Calculated properties

Zn5Cu6Ir6Gd2 (R-3m, no. 166)
functional: r²SCAN
bulk modulus B0: 158 GPa

Cu3MnBaGe3 (P4/nmm, no. 129)
functional: r2SCAN+rVV10
magnetic moment: 0.00 Bohr magnetons per atom

Rb4Ra2SnAs4 (Cc)
functional: r2SCAN+rVV10
E_form: -0.80 eV atom⁻¹

ordered K0.5Li0.5I (I-42d, no. 122)
functional: r2SCAN+rVV10
theoretical density: 3.39 g/cc
E_hull (compound itself excluded from the hull): 47 meV per atom
cohesive energy (E_coh): 2.85 eV atom⁻¹

β-zirconium molybdate
functional: r2SCANh
E_form: -2.52 eV atom⁻¹

PdNbCu3S4 (I222, no. 23)
functional: r2SCAN+rVV10
magnetic moment: 0.00 Bohr magnetons per atom

Suzuki-type MnNa6Cl8
functional: GGA-PBE
cell volume per atom: 24.2 Å³/atom
lab value: volume 23.59 Å³/atom (diffraction)

FeYO2 (R-3m, no. 166)
functional: r2SCAN+U
maximum local magnetic moment: 2.79 μ_B
saturation magnetic polarisation Js: 0.00 T
energy gain of the FM state over the most stable alternative spin configuration: -17 meV per magnetic atom

MoFeF6 (Imma, no. 74)
functional: a test of r2SCAN+U's magnetic order (no splitting calculated)
mean AM spin splitting at the HSE06 level: 0.000 eV

MnK2N2H2 (Ibam, no. 72)
functional: r²SCAN
E_form: -0.30 eV atom⁻¹

Ti2NbAl (I4/mmm)
functional: r²SCAN
cell volume per atom: 16.8 Å³/atom

K3Fe2O7P (P1, no. 1)
functional: GGA-PBE
magnetic moment: 0.00 Bohr magnetons per atom